Calculated properties

Ag₃Cu₃Sn₂ (Pm, no. 6), +3% biaxial strain parallel to (001) | revPBE | volume 18.4 A^3/atom
La2NiSiO6 (P4/mmm), at 9 GPa | MACE-MPA-0 (machine-learned potential) (remark: not the ground state) | volume 10.9 A^3/atom
Sr2MgMoO6 (Fm-3m) | PET-OMat-S (machine-learned potential) | volume 12.7 A^3/atom [experimental value: Sr2MgMoO6 (P-1): volume = 12.27 Å³/atom (diffraction)]
Pb2SSe (P4/nmm), +0.75% biaxial strain in the (001) plane | PBEsol | volume 27.5 A^3/atom
Zr₂TiPtSi₄ (Pm, no. 6) | PBE | volume 16.9 A^3/atom
ordered Sn₀.₅Ge₀.₅O₂ (Cmmm, no. 65) | LDA | volume 10.5 A^3/atom
Mn2CoNi (Pmmm), -1% biaxial strain in the (001) plane | MEAM (force field) | volume 11.4 A^3/atom
ZrPtS₄ (P2/m, no. 10), uniaxial strain ε = -4.5% along [010] | PBE+D3(BJ) | volume 19.3 A^3/atom
CrAu₄ (I4/m, no. 87), FM state | PBE | volume 17.4 A^3/atom
Hf₃SnO₈ (Amm2, no. 38) | MACE-MPA-0 (machine-learned potential) | volume 11.4 A^3/atom
Pb₂HfTiS₆ (Pmm2, no. 25), under an applied pressure of 2 GPa | PBE | volume 23.9 A^3/atom
In₆SbAs₅ (P3m1, no. 156) | r2SCAN | volume 29.6 A^3/atom
Zr₂Nb₃CN₄ (Immm, no. 71) | PET-OMAD-S (machine-learned potential) | volume 11.2 A^3/atom
RuBNP (P-6m2) | rev-vdW-DF2 | volume 14.3 A^3/atom
RuPdZn2 (Pmm2), -0.5% biaxial strain in the (010) plane | LDA | volume 13.3 A^3/atom
FePtNi2 (Cmmm) | EAM (force field) | volume 11.4 A^3/atom
In₃Sn₂ (Fmmm, no. 69) | PBEsol | volume 26.0 A^3/atom
K3Sb (P63/mmc), -1% biaxial strain in the (0001) plane | PBEsol | volume 41.2 A^3/atom [experimental value: unstrained K3Sb (P63/mmc): volume = 42.02 Å³/atom (diffraction)]
PbMgS₂ (P3m1, no. 156) | LDA | volume 27.5 A^3/atom
HfSiO4 (P-4m2) | MACE-MPA-0 (machine-learned potential) | volume 10.7 A^3/atom [experimental value: HfSiO4 (I41/amd): volume = 10.73 Å³/atom (diffraction)]
CsAgCl₂ (Cmcm, no. 63) | PBE | volume 31.5 A^3/atom [experimental value: volume = 29.84 Å³/atom (diffraction)]
WReO₆ (P4/mmm, no. 123), -3.6% biaxial strain parallel to (001) | PBE | volume 12.8 A^3/atom
PtPdNi₂ (Cm, no. 8), FM state | PBEsol | volume 12.7 A^3/atom
SrSiSb (R3, no. 146), under an applied pressure of 1.5 GPa | PBEsol | volume 28.1 A^3/atom